Compound	Space group	System	lab value	Method	Intraband plasma frequency [eV]
Li2CaC6P	R3m	-	-	r²SCAN+rVV10, from the optical spectrum	4.14
Cu3Te2Se	Pmm2	-	-	r²SCAN+rVV10, from the optical spectrum	3.38
K3RhGe	P4/nmm	-	-	r²SCAN, from the optical spectrum	3.17
HfWSi	F-43m	-	-	r²SCAN, from the optical spectrum	3.15
Pd2Sn	P63/mmc	wavelength: 633, thickness: 10	-	PBE, from the optical spectrum	6.07
IrPY	Pnma	-	-	r²SCAN, from the optical spectrum	2.96
CaYS2	R-3m	-	-	r²SCAN, from the optical spectrum	4.68
HgIn3Pd4	Im-3m	wavelength: 800, thickness: 10	-	PBEsol, from the optical spectrum	7.13
WNiP2	P63/mmc	-	-	r²SCAN, from the optical spectrum	3.49
C4CdSr	Fmmm	wavelength: 450, thickness: 10	-	r²SCAN, from the optical spectrum	3.96
BaGe2	P-3m1	-	-	r²SCAN, from the optical spectrum	1.62
As2Ni2Sr	I4/mmm	-	-	r²SCAN, from the optical spectrum	4.50
KCu4S3	P4/mmm	-	-	r²SCAN, from the optical spectrum	2.23
FNTa	Pmmn	-	-	r²SCAN+rVV10, from the optical spectrum	5.07
D03 Cu3Sb	-	-	-	r²SCAN, from the optical spectrum	4.77
HgMo6S8	R-3	-	-	r²SCAN, from the optical spectrum	1.72
Co2LiP2	I4/mmm	-	-	r²SCAN, from the optical spectrum	3.90
In4PdPt	P4/mmm	-	-	r²SCAN, from the optical spectrum	7.88
BaPd2Si2	I4/mmm	-	-	r²SCAN, from the optical spectrum	5.13
Mg2Pd4SiSn	P4/mmm	-	-	r²SCAN, from the optical spectrum	7.02
N2NbTi	R-3m	-	Ti0.5Nb0.5N (alloy, Fm-3m): plasma energy = 8.57 eV (film, ellipsometry)	r²SCAN, from the optical spectrum	7.92
NiScSi3	Cmmm	-	-	r²SCAN+rVV10, from the optical spectrum	4.22
Ca2HgMg2	I4/mmm	-	-	r²SCAN, from the optical spectrum	5.49
NbO	Pm-3m	-	-	r²SCAN, from the optical spectrum	5.38
B2GaMg2	P63/mmc	-	-	r²SCAN, from the optical spectrum	6.32
CSnTi3	Pm-3m	wavelength: 450, thickness: 10	-	PBEsol, from the optical spectrum	1.94
In3Se2Ta	P-6m2	wavelength: 633, thickness: 10	-	PBEsol, from the optical spectrum	5.25
Hg3Li3Na2	P63/mcm	-	-	r²SCAN, from the optical spectrum	4.76
Li4Au2InSn	I-42d	-	-	r²SCAN, from the optical spectrum	6.02
BaMoN2	P4/nmm	-	-	r²SCAN, from the optical spectrum	2.57
orthorhombic GePd	-	-	-	r²SCAN, from the optical spectrum	5.16
AlB3Mo	Cmcm	-	-	r²SCAN, from the optical spectrum	3.41